{"compound": "ScMgB", "space_group": "P-3m1, trigonal", "method": "DFT-r2SCAN", "spectral width of the indefinite-permittivity range [eV]": 0.00, "mean imaginary dielectric constant ε₂ due to interband transitions at wavelengths of 800 to 2500 nm": 43}
{"compound": "Cs5U2F12", "space_group": "C2/m", "method": "r2SCAN+U", "ΔEf [eV/atom]": -3.47}
{"compound": "GdBiBr6", "space_group": "C2", "method": "r2SCAN+rVV10", "electric field gradient Vzz at Gd [×10²¹ V/m²]": 1.70, "ηQ(Gd)": 0.06, "magnitude of the Gd quadrupole coupling constant [MHz]": 52.3, "highest Gd NQR frequency [MHz]": 26.1, "electric field gradient Vzz at Bi [×10²¹ V/m²]": 0.179, "ηQ(Bi)": 0.84}
{"compound": "CdZnSe2", "space_group": "I-42d, tetragonal", "method": "DFT-HSE06", "calculated Eg^dir [eV]": 1.90, "calculated Eg (with SOC) [eV]": 1.77, "calculated lowest direct energy gap with spin–orbit effects [eV]": 1.77, "measured": "CdZnSe2 (alloy, F-43m): band gap = 2.1 eV (experimental value quoted from Adachi's 2009 compilation)"}